Computed values

DD-r²SCANH run on AlCaF6In (P312) finished: calculated smallest direct gap = 7.159 eV
r²SCAN run on Ti2MoCN2 (I4mm), at 8 GPa finished: density = 6.655 g/cm³, mean distance to the nearest neighbour = 2.076 Å, mean distance from the Mo site to its 6 nearest neighbours = 2.141 Å
rev-vdW-DF2 run on CaGaPd (P21/c) finished: density of states within about 0.4 eV of the Fermi level = 0.419 states/eV per atom
r²SCAN-L run on Au2MnGeSe4 (I-42m) finished: density of states within about 0.2 eV of the Fermi level = 0.092 states/eV per atom, spin polarisation near the Fermi level = 48.02 %, largest spin moment on one atom = 4.298 μB
Stillinger-Weber (force field) run on CdHgSe5Zn3 (Imm2), +2% biaxial strain in the (001) plane finished: energy relative to the unstrained cell = 5.886 meV/atom, mean in-plane stress, positive in tension = 1.872 GPa
HSE06+D3(BJ) run on C16H6N4O4 (P21) finished: volume = 10.9 Å³ per atom [expt.: volume 10.83 Å³/atom (100 K, diffraction)]
SevenNet-l3i5 (machine-learned potential) run on Cu2ZnGeTe3Se (P1), P1 order with 42% unlike pairs finished: volume = 26.5 Å³ per atom
HSE12s run on Ba3CaSe2Te2 (Ima2) (remark: doubtful: it includes the strain energy of another functional's geometry) finished: energy relative to the Cmmm order = -38.34 meV/atom